Computed values

crystal & space group & case & method & remark & result & experiment \\
\hline
tetragonal zinc fluoride & - & - & r2SCAN+D3 & - & static dielectric constant 7.5 & - \\
Pb$_5$Ge$_3$O$_{11}$ (lead germanate) & P3 & - & HSE06, corrected for spin-orbit coupling & - & computed least direct gap 3.47 eV & band gap = 3.2 eV (single crystal, approximate) \\
ZnEr$_2$BaO$_5$ & Pnma & after r2SCAN+rVV10 structural relaxation & DFT-r2SCAN & of the electrons alone, at long wavelengths & refractive index 2.05; birefringence 0.0189 & - \\
VOCl (vanadium(III) oxychloride) & Pmmn & - & optB86b-vdW & in its own antiferromagnetic order & net magnetic moment 0.00 μB per atom & - \\
cubic Laves phase LuAl2 & Fd-3m & - & DFT-r2SCAN & - & lattice constant a 7.701 Å & a = 7.744 Å (powder XRD) \\
Sr(NO$_3$)$_2$ (strontium nitrate) & Pa$\bar{3}$ & - & PBE+D3 & - & elastic constant C33 43.1 GPa; elastic constant C44 16.8 GPa; elastic constant C66 16.8 GPa & C44 = 14.6 GPa (single crystal, 293 K, ultrasonic) \\
β-cadmium diphosphide & P4$_3$2$_1$2 & - & r2SCAN0 & - & volume 23.1 Å³ per atom & volume = 23.04 Å³/atom (diffraction) \\
RbFeMo$_2$O$_8$ (rubidium iron molybdate) & P$\bar{3}$m1 & - & BEEF-vdW & in its own antiferromagnetic order & net magnetic moment 0.00 μB per atom & - \\
rock-salt TmTe & Fm-3m & 4f electrons in the valence & DFT-PBE & - & lattice constant a 6.289 Å & a = 6.354 Å (rocksalt) \\
RbAuI3 & C2/m & - & HSEsol & - & computed band gap 1.27 eV & band gap = 1.11 eV (distorted double perovskite, monoclinic, powder absorption spectroscopy) \\
YNi$_2$B$_2$C (yttrium nickel borocarbide) & I4/mmm & - & r2SCAN+D3 & - & bulk modulus 200 GPa & bulk modulus = 180 GPa (body-centred tetragonal borocarbide, single crystal, resonant ultrasound spectroscopy) \\
spinel ZnFe2O4 & Fd-3m & - & revPBE+D3 & the highest polar mode's & TO phonon at Γ 482 cm⁻¹ & - \\
ZrSeS & P3m1 & - & BLYP & it relaxed far from the starting structure & lattice constant a 3.827 Å; lattice constant c 11.057 Å & - \\
V5Si3 & I4/mcm & - & r2SCAN+rVV10 & - & lattice constant a 9.335 Å; lattice constant c 4.687 Å & a = 9.428, c = 4.756 Å (tetragonal, W5Si3 type, high-temperature phase) \\
SeCl4 & C2/c & - & r2SCAN0 & - & volume 29.1 Å³ per atom & volume = 27.18 Å³/atom (diffraction) \\
B2 cobalt aluminide & Pm$\bar{3}$m & - & DFT-r2SCAN & - & spin moment of Co 0.17 μB & - \\
BiTeI (bismuth telluroiodide) & P3m1 & - & DFT-PBE & - & electronic permittivity 9.37 & electronic permittivity = 19 (in the basal plane) \\
Cd$_2$SrSb$_2$ & P$\bar{3}$m1 & after r2SCAN+rVV10 structural relaxation & evGW0 & - & computed band gap 0.72 eV & - \\
CdP$_4$ (cadmium tetraphosphide) & P2$_1$/c & - & BEEF-vdW & - & volume 21.3 Å³ per atom & volume = 20.67 Å³/atom (diffraction) \\
Cr$_3$B$_4$ & Immm & - & r2SCAN+rVV10 & - & spin moment of Cr 1.52 μB & - \\
Pd & Fm-3m & - & BEEF-vdW & - & bulk modulus 145 GPa & bulk modulus = 182 GPa (293 K) \\
CaC2 & I4/mmm & - & revPBE & - & volume 16.7 Å³ per atom & CaC2 (P-1): volume = 16.32 Å³/atom (diffraction) \\
high-temperature germanium disulfide & - & - & DFT-PBE & it relaxed far from the starting structure & computed band gap 2.26 eV & GeS2 (phase not stated): band gap = 3.4 eV \\
Ho$_2$Ba$_3$P$_4$S$_{16}$ & Pbcn & - & revPBE & 4f levels left out & computed band gap 2.49 eV & - \\